{"compound": "ilmenite-type CdTiO3", "system": "N substituting for O (NO), doped with 8.33% nitrogen", "method": "PBEsol+U", "calculated widest gap near the Fermi level [eV]": 2.213, "calculated gap between filled and empty levels [eV]": 0.329, "experimental value": "CdTiO3 (R-3): band gap = 4.0 eV (film, 151.04 nm, UV-Vis transmission)"}
{"compound": "Si8C5Ge3", "space_group": "P-4", "system": "Sb substituting for Ge (SbGe) (site 1 of 2), substituted fraction x = 1/6", "method": "DFT (PBE)", "calculated widest gap near the Fermi level [eV]": 0.225, "calculated gap between filled and empty levels [eV]": 0.000}